With HSEsol, we obtain for hexagonal IrAgZn4Si2 in P-6m2, hexagonal a theoretical E_gap of 0.00 eV.
With PBEsol, we obtain for tetragonal Ga2MoWO8F2 in P-4m2, tetragonal (remark: doubtful: the cell and its end members may not have kept one structure) an alloy formation enthalpy from the P4/nmm parent compounds GaMoO4F and GaWO4F of 0.040 meV atom⁻¹.
Calculations on monoclinic Ba2H2BrCl3 in Pm, monoclinic with r2SCAN yield an average distance between each Br atom and its closest neighbour of 3.214 Å and an average distance between each Cl atom and its closest neighbour of 2.926 Å.
Calculations on MgZn3S3Te in Amm2 with rMS-RPBEl yield an E_form of -0.78 eV atom⁻¹.
With LDA, we obtain for hexagonal ZrNi2Hg3 in P6/mmm, hexagonal a theoretical E_gap of 0.00 eV.
With LAK, we obtain for trigonal Sb5AlN3P3 in P3m1, trigonal (remark: doubtful: it includes the strain energy of another functional's geometry) an E_form of 0.23 eV atom⁻¹.
With r2SCAN, we obtain for trigonal Ni2AuSn2 in P3m1, trigonal (under an applied pressure of 3 GPa) a cell volume per atom of 16.5 Å3/atom.
Calculations on monoclinic InGaB2As3Sb in Cm, monoclinic with r2SCAN yield an E_form of 0.04 eV atom⁻¹.
Calculations on YFI2 in P63/mmc with LDA yield a lowest ω_opt(Γ) (< 0 if imaginary) of 16.98 cm^-1.
With r2SCAN, we obtain for tetragonal scheelite BiVO4 in I4_1/a, tetragonal (under biaxial strain of -1% in the (001) plane) a cell volume per atom of 12.6 Å3/atom. In experiments on unstrained BiVO4 (Pbcn), the volume is 13.46 Å³/atom (diffraction).
With LDA+U, we obtain for AlVO4 in F-43m a conduction-band effective mass of 3.67 m_e.
With rVV10, we obtain for monoclinic CoNiTe4 in P2/m, monoclinic a cell volume per atom of 24.0 Å3/atom.
Calculations on tetragonal NaAg4Br5 in I4/mmm, tetragonal (under biaxial strain of +0.8% in the (001) plane) with vdW-DF-C09 yield a theoretical minimum vertical band gap of 2.246 eV.
With PBEsol, we obtain for cubic Ba2LuVO6 in Fm-3m, cubic a polycrystalline Poisson's ratio ν (Hill average) of 0.260, a longitudinal acoustic velocity (polycrystalline average) of 6.130 km/s, a polycrystalline transverse sound velocity of 3.491 km/s and a Debye characteristic temperature from elastic data of 485.2 K.
Calculations on orthorhombic Ba2Zn4Al2SiGe in Amm2, orthorhombic (ε_[001] = -1.5%, uniaxial) with r2SCAN yield a cell volume per atom of 21.6 Å3/atom.
Calculations on CsRb3Pb4I12 in Pm with r2SCAN (remark: doubtful) yield a reciprocal of the direction-averaged inverse hole effective mass of 0.900 m_e.
With vdW-DF2, we obtain for monoclinic CdZn3Se4 in Pm, monoclinic a theoretical E_gap of 0.32 eV. Measurements on CdZn3Se4 (alloy, F-43m) find a band gap of 2.46 eV (film, 15 K, photoluminescence).
Calculations on orthorhombic In4GaP4Sb in Imm2, orthorhombic (under an applied pressure of 3 GPa) with r2SCAN yield a cell volume per atom of 25.2 Å3/atom.
Calculations on monoclinic In5GaN2Bi4 in C2, monoclinic with PBEsol (remark: doubtful) yield an electronic DOS in a window of about ±0.4 eV centered on the Fermi energy of 0.390 states/eV per atom.
Calculations on KInO2 in R-3m with CAM-B3LYP yield a theoretical E_gap of 6.72 eV.
Calculations on orthorhombic Pd9AlIn2 in Immm, orthorhombic (under biaxial strain of +2.4% in the (001) plane) with r2SCAN yield a cell volume per atom of 15.7 Å3/atom.
With MS2, we obtain for orthorhombic HfW2Si6 in C222, orthorhombic an E_form of -0.22 eV atom⁻¹.
Calculations on triclinic Ag2ZnSiS2TeSe in P1, triclinic with MACE-MPA-0 (machine-learned potential) yield a bulk modulus K of 47 GPa.
Calculations on tetragonal BaHfN2 in P4/nmm, tetragonal with PBEsol on HSE06 bands+SOC yield an electron mobility averaged over all directions at 300 K of 76.69 cm²/Vs, an in-plane (basal) electron mobility at 300 K of 115.0 cm²/Vs, a μe along c at 300 K of 0.131 cm²/Vs, a μh (300 K, directional average) of 45.48 cm²/Vs, a basal-plane μp at 300 K of 60.85 cm²/Vs and a hole mobility along the c axis at 300 K of 14.74 cm²/Vs.